First-principles data

SbInNi2O6 [R3] (+1% equibiaxial strain in (0001)) was studied in GGA-PBEsol (remark: doubtful: the gap is so narrow that the bands may be crossed or inverted), where its computed smallest direct gap equals 0.209 eV.

Cd2SeTe [P3m1] was studied in LDA, where its lowest optical phonon at the zone centre (negative if imaginary) equals 29.45 cm⁻¹.

cobalt zinc oxide (CoZnO3) [R-3] was studied in GGA-PBEsol, where its largest spin moment on one atom equals 0.656 μB.

intermetallic Sn5Bi [R-3m] was studied in PET-OMat-S (machine-learned potential), where its lowest optical phonon at the zone centre (negative if imaginary) equals 36.84 cm⁻¹.

BaZrSb6 [C2/m] (+1.2% biaxial strain in the (001) plane) was studied in GGA-PBE, where its volume equals 32.7 Å³ per atom.

Within rVV10, orthorhombic iron monoselenide [Cmme] (+1.5% equibiaxial strain in (001)) is found to have a lattice constant a of 5.296 Å, a lattice constant b of 5.370 Å, a lattice constant c of 5.555 Å, a density of 5.669 g/cm³, a mean distance to the nearest neighbour of 2.386 Å and a shortest distance from Fe to its first shell of neighbours of 2.386 Å. Experiment gives FeSe (Cmme) a = 5.309, b = 5.331, c = 5.487 Å (50 K, neutron powder diffraction, on the paper's own axes). Experiment gives unstrained FeSe (P4/nmm) a density of 6.7 g/cm³ (300 K).

Within SevenNet-0 (machine-learned potential), Au3Ba2Sb3O8 [R32] is found to have a volume of 17.0 Å³ per atom.

Cd4PbS4Se [I-4m2] (-3% equibiaxial strain in (100)) was studied in LDA, where its energy relative to the unstrained cell equals 11.80 meV/atom and its mean in-plane stress, positive in tension equals -2.218 GPa.

Within LDA, B1 hafnium(IV) carbide is found to have a density of states within about 0.2 eV of the Fermi level of 0.144 states/eV per atom, a shear modulus (Hill average) of 199.7 GPa, a Young's modulus (Hill average) of 480.3 GPa, an elastic constant C11 of 585.1 GPa, an elastic constant C12 of 111.1 GPa and an elastic constant C44 of 178.1 GPa. As measured, it has a shear modulus of 179 GPa (rock salt), a Young's modulus of 400 GPa (293 K), a C11 of 500 GPa (B1 NaCl, 298 K), a C12 of 114 GPa (B1 NaCl, 298 K) and a C44 of 180 GPa (B1 NaCl, 298 K).

Within r2SCAN+D3(BJ), W2Mo2S7Se [P3m1] (at 0.5 GPa) is found to have a change in volume of -1.045 %.

Ru4GeSi3 [R3] was studied in WC, where its computed band gap equals 0.17 eV.

inverse spinel triiron tetraoxide was studied in r²SCAN (remark: not the ground state), where its density of states within about 0.4 eV of the Fermi level equals 0.446 states/eV per atom, its spin polarisation near the Fermi level equals -99.79 % and its largest spin moment on one atom equals 4.041 μB. When it is measured, the ordered moment is 3.7 μB (powder, for Fe, 298 K, B (octahedral) site, room temperature uncertain).

alpha-quartz SiO2 [P3221] was studied in GW (G0W0@PBEsol), where its computed smallest direct gap equals 9.070 eV. Measurements on SiO2 (P42/mnm) find an optical gap of 8.75 eV (single crystal, 290 K, optical absorption threshold).

GeBi4Te7 [P-3m1] was studied in PBE0@PBE, where its computed band gap equals 1.15 eV. Experiment gives GeBi4Te7 (P-3m1) a band gap of 0.17 eV (layered, alternating Bi2Te3 quintuple and GeBi2Te4 septuple layers, PbBi4Te7 type, single crystal, 23 K, ARPES).

NiPdGeSi [P4mm] was studied in WC, where its density of states within about 0.2 eV of the Fermi level equals 0.290 states/eV per atom and its mean Fermi velocity equals 6.557 10⁵ m/s.

Within AM05, copper scandium gallium oxide (Cu2ScGaO4) [P-3m1] is found to have a bulk modulus of 150 GPa.